DFT (r2SCAN) predicts that Hf1 Tc1 Ti1 (Imma) has a modulus of elasticity in shear of 48 GPa and a Young's modulus E of 133 GPa. the study of a defect (r2SCAN+rVV10, against HSE06's band edges) gives interstitial Ni in MgZn2Te3 (Cc) a defect formation energy E<sub>f</sub> (E<sub>F</sub> at midgap, most favorable chemical potentials) of 1.76 eV and an interstitial formation energy at mid-gap (elemental reference) of 1.76 eV. DFT (r2SCAN) predicts that As1 Nb3 (P4<sub>2</sub>/n) has a ρ<sub>calc</sub> of 8.46 g/cm3, an energy relative to competing phases of -29 meV/atom, an energy of cohesion of 6.05 eV/atom and an electronic density of states at the Fermi level N(E<sub>F</sub>) of 0.60 per eV per atom. DFT-PBEsol gives the (10-12) surface of Sc2Zr3N4 (P-3m1) a surface energy γ of 1.8 J/m^2. an optimally tuned hybrid (PBE-based) predicts that S1 Se1 Sn1 (P2<sub>1</sub>/c) has an optimally tuned α<sub>SR</sub> of 30.4 % and a spatial spread of the Wannier orbital on which the hybrid functional is tuned of 2.34 Å². r2SCAN+rVV10 predicts that Mg3Hg12FeSe16 (I-43m) (remark: the magnetic order is undecided) has a highest magnetic moment on any atom of 3.33 μB, a saturation magnetic polarisation J<sub>s</sub> of 0.00 T and an energy of the lowest non-ferromagnetic order relative to the ferromagnetic state of -4 meV per magnetic atom. DFT (r2SCAN) predicts that Ca2 Pb1 Pt2 (C2/c) has a magnetic moment of 0.0 μB per atom. DFT (r2SCAN) gives O1 Pb1 Yb3 (Pm-3m) a Wulff shape elongation of 1, a Wulff shape flatness of 1, an area-averaged γ of the equilibrium crystal shape (ECS) of 1.048 J/m^2, a ΔE<sub>f</sub> (5 nm particle) of -1.535 eV/atom and an ECS sphericity of 0.98. DFT (r2SCAN) predicts that Ca1 Ge4 O12 Y2 (0 2 1) (Cmme) has a surface energy γ of 1.2 J/m^2. r2SCAN+D4 gives 2H-TaS<sub>2</sub> a ρ<sub>calc</sub> of 6.85 g/cm3, an energy relative to competing phases of -15 meV/atom and an electronic density of states at the Fermi level N(E<sub>F</sub>) of 0.55 per eV per atom. In the lab, it shows a density of 6.86 g/cm³ (hexagonal). r2SCAN+rVV10 predicts that B1 In1 Ti3 (Pm-3m) has a modulus of elasticity in shear of 103 GPa and a Young's modulus E of 246 GPa. r2SCAN+rVV10 gives S1 Si1 Te1 (P2<sub>1</sub>/c) a ρ<sub>calc</sub> of 3.68 g/cm3, an energy relative to competing phases of 17 meV/atom and an energy of cohesion of 3.87 eV/atom. the study of adsorption in HSE06+D4 (starting from r2SCAN's structures) predicts that the (001) surface of BaRuB (P4/nmm) has an adsorption energy of hydrogen from HSE06 with the D4 dispersion correction of -0.83 eV. RPBE gives the (10-10) surface of GaHf3N2 (P63/mmc) a ΔE_H (RPBE) of -0.56 eV, a ΔE_S (RPBE) of -2.57 eV and a ΔE_H* − ΔE_S* (RPBE) of 2.00 eV. the study of doping limits (r2SCAN+rVV10, against HSE06's band edges) gives K1 Se5 Sn1 Tl1 (I4/mcm) a p-type Fermi level limit above E<sub>v</sub> of -0.31 eV. PET-OMat, on slabs that it relaxed and DFT didn't gives N3 Na1 Si2 (Cmc2<sub>1</sub>) a weighted surface energy of the Wulff shape (slabs relaxed by MLIP only) of 1.63 J/m^2, a fraction of the equilibrium crystal shape covered by its dominant {hkl} family, from slabs relaxed only with a machine-learning potential of 54 %, a flatness of the equilibrium crystal shape from slabs relaxed only with a machine-learned interatomic potential of 1.591, an elongation ratio of the Wulff construction (ML-potential-relaxed slabs, no DFT relaxation) of 1.03 and a sphericity Ψ of the Wulff construction from MLIP-relaxed slabs without DFT relaxation of 0.88. DFT (r2SCAN) predicts that RbLiMgO2 (C2/m) (no spin) has a calculated band gap of 3.5 eV. hybrid DFT (HSE06) gives Bi1 O2 (C2/c) an atomic volume of 15 Å³/atom. In the lab, it shows a volume of 13.98 Å³/atom (diffraction). DFT (LDA) gives fluorite-type NiSi<sub>2</sub> a ρ<sub>calc</sub> of 4.99 g/cm3, an energy relative to competing phases of -42 meV/atom and an electronic density of states at the Fermi level N(E<sub>F</sub>) of 0.28 per eV per atom. Experimentally, it has a density of 4.84 g/cm³ (C1 (CaF2 type)). DFT (r2SCAN) gives Ag1 In3 P2 Te2 (1 1 4) (P-4m2) (remark: on (114), next to In and P) a r2SCAN activation energy for H<sub>2</sub> dissociation from the gas phase of 0.812 eV, a r2SCAN activation energy for dissociation of adsorbed H<sub>2</sub> of 0.87 eV, a r2SCAN transition-state energy for H<sub>2</sub> dissociation of 0.81 eV and a dissociative chemisorption energy of H<sub>2</sub> with fragments on neighbouring sites at the r²SCAN level of -0.35 eV. DFT (r2SCAN) gives Sc1 Si2 (I4<sub>1</sub>/amd) a heat of formation of -0.4 eV/atom. DFT (r2SCAN) predicts that orthorhombic perovskite CdSnO<sub>3</sub> (1 2 1) has a surface energy γ of 1.4 J/m^2. r2SCAN+rVV10 predicts that Sc2SiSe (I41/amd) has an atomic volume of 20 Å³/atom. DFT (r2SCAN) gives Ba4 O6 Ru1 (13-41) (R-3c) (remark: may be polar) a surface energy γ of 0.8 J/m^2.